Computed values

Calculations on Sn2MnTe2F2 [P-4m2] with r2SCAN meta-GGA yield a volume of 23.5 Å³ per atom.

Calculations on tetragonal FeNd₂NiO₆ [P4/mmm] with DFT (PBEsol) yield a volume of 10.6 Å³ per atom.

With MACE-MPA-0 (machine-learned potential), we obtain for Ir3GaC [Pm-3m] a volume of 13.4 Å³ per atom.

With r2SCAN meta-GGA, we obtain for SC16 gallium arsenide [Pa3̄] (-1% strain applied along the [110] axis) a volume of 21.0 Å³ per atom. As measured, unstrained GaAs (F-43m) has a volume of 22.59 Å³/atom (diffraction).

Calculations on Sc5Co4Ge [P4/mmm] with HSE03 (remark: doubtful) yield a volume of 17.0 Å³ per atom.

Calculations on trigonal IrOSr₆ [P3̄1m] with DFT (PBEsol) yield a volume of 38.2 Å³ per atom.

Calculations on monoclinic AuGaHg₂SSe₃ [Cm] with r2SCAN meta-GGA yield a volume of 26.0 Å³ per atom.

With DFT (PBEsol), we obtain for Cu2ZnSiTe4 [Fmm2] a volume of 26.0 Å³ per atom.